DFT results

According to HSE06, triclinic bismuth niobate has a calculated minimum vertical gap between the valence and conduction bands of 3.83 eV and a calculated band gap with SOC of 3.66 eV. In experiments on it, the optical gap is 3.36 eV (at an unstated temperature, by diffuse reflectance, on a polycrystal). At the HSE06 level, BaSi6N8 (Imm2) shows a calculated minimum vertical gap between the valence and conduction bands of 4.93 eV. According to HSE06, MgZrN2 (I41/amd) has a calculated minimum vertical gap between the valence and conduction bands of 1.60 eV. At the HSE06 level, LaCuTeS (P21/c) shows a calculated minimum vertical gap between the valence and conduction bands of 1.06 eV. According to HSE06, YbCuW2O8 (P2/c) has a calculated minimum vertical gap between the valence and conduction bands of 1.85 eV, a theoretical density of 8.27 g/cm^3 and an energy relative to competing phases of 10 meV per atom. According to HSE06, SnGeO4 (Cmmm) has a calculated minimum vertical gap between the valence and conduction bands of 2.93 eV and a calculated band gap with SOC of 2.93 eV. According to r²SCAN, Ni3GeS4 (C2) has a calculated minimum vertical gap between the valence and conduction bands of 0.22 eV. According to HSE06, Ca2Hf7O16 (R-3) has a calculated minimum vertical gap between the valence and conduction bands of 6.03 eV, a theoretical density of 8.63 g/cm^3 and an energy relative to competing phases of -1 meV per atom. In experiments on Ca2Hf7O16 (R-3), the density is 8.346 g/cm³ (powder). According to HSE06, Zn3Al2S6 (R3) has a calculated minimum vertical gap between the valence and conduction bands of 3.71 eV, a theoretical density of 3.17 g/cm^3 and an energy relative to competing phases of 30 meV per atom. At the HSE06 level, Mn2CrO6 (P-31m) shows a calculated minimum vertical gap between the valence and conduction bands of 1.34 eV. At the HSE06 level, InSbTe3 (R3m) shows a calculated minimum vertical gap between the valence and conduction bands of 1.14 eV. According to r²SCAN, Al3SnO6 (R-3) has a calculated minimum vertical gap between the valence and conduction bands of 2.10 eV. According to r²SCAN, KSr2TaO5 (Immm) has a calculated minimum vertical gap between the valence and conduction bands of 3.96 eV. At the r2SCANh level, NaAgGa2O4 (I-4) shows a calculated minimum vertical gap between the valence and conduction bands of 2.58 eV, a theoretical density of 5.26 g/cm^3 and an energy relative to competing phases of 42 meV per atom. According to HSE06, Si7C (P-43m) has a calculated minimum vertical gap between the valence and conduction bands of 0.56 eV, a theoretical density of 2.52 g/cm^3 and an energy relative to competing phases of 265 meV per atom. According to HSE06, NaNbO2 (P63/mmc) has a calculated minimum vertical gap between the valence and conduction bands of 2.42 eV and a calculated band gap with SOC of 2.29 eV. According to HSE06, BiSc(PO4)2 (I-4m2) has a calculated minimum vertical gap between the valence and conduction bands of 4.87 eV, a calculated band gap with SOC of 4.77 eV, a theoretical density of 5.18 g/cm^3 and an energy relative to competing phases of 67 meV per atom. According to HSE06, Rb2BaNb2O7 (Fmm2) has a calculated minimum vertical gap between the valence and conduction bands of 3.72 eV and a calculated band gap with SOC of 3.30 eV. According to HSE06, Ag2CdSnSe3S (Pc) has a calculated minimum vertical gap between the valence and conduction bands of 1.20 eV. At the r2SCAN0 level, BaSi4O9 (P-6c2) shows a calculated minimum vertical gap between the valence and conduction bands of 7.51 eV, a calculated band gap with SOC of 7.29 eV, a theoretical density of 3.86 g/cm^3 and an energy relative to competing phases of 7 meV per atom. At the HSE06 level, CsErTe2 (P63/mmc) (remark: 4f levels left out) shows a calculated minimum vertical gap between the valence and conduction bands of 2.72 eV and a calculated band gap with SOC of 1.66 eV. According to HSE06, Na2ZrS3 (C2/m) has a calculated minimum vertical gap between the valence and conduction bands of 2.83 eV. According to HSE06, MgBeSn2As4 (I-4) has a calculated minimum vertical gap between the valence and conduction bands of 1.27 eV. According to HSE06, GaAl3O6 (P-1) has a calculated minimum vertical gap between the valence and conduction bands of 5.98 eV and a calculated band gap with SOC of 5.81 eV. Measurements on GaAl3O6 (alloy, R-3c) find a band gap of 7.88 eV (film, XPS energy-loss onset). According to r2SCAN+U, LaNiO2(O2) (P-1) has a calculated minimum vertical gap between the valence and conduction bands of 1.43 eV and a calculated band gap with SOC of 1.08 eV. At the HSE06 level, BeCdSi2P4 (I-4) shows a calculated minimum vertical gap between the valence and conduction bands of 2.07 eV. According to HSE06, InAl2N3 (Cmc21) has a calculated minimum vertical gap between the valence and conduction bands of 3.51 eV and a calculated band gap with SOC of 3.50 eV. According to HSE06, NaZn(SO4)F (C2/c) has a calculated minimum vertical gap between the valence and conduction bands of 6.88 eV. At the HSE06+D3 level, HfSnS3 (Pnma) shows a calculated minimum vertical gap between the valence and conduction bands of 1.42 eV, a theoretical density of 5.82 g/cm^3 and an energy relative to competing phases of -6 meV per atom. As measured, it has a density of 5.578 g/cm³ (orthorhombic, calculated from X-ray cell). At the HSE06 level, Ga2MoO6 (P42/mnm) shows a calculated minimum vertical gap between the valence and conduction bands of 2.00 eV. At the HSE06 level, low-temperature tetragonal La2CoO4 shows a calculated minimum vertical gap between the valence and conduction bands of 2.93 eV and a calculated band gap with SOC of 2.89 eV. At the HSE06 level, dolomite-type SrSn(BO3)2 shows a calculated minimum vertical gap between the valence and conduction bands of 6.33 eV, a theoretical density of 4.51 g/cm^3 and an energy relative to competing phases of -15 meV per atom.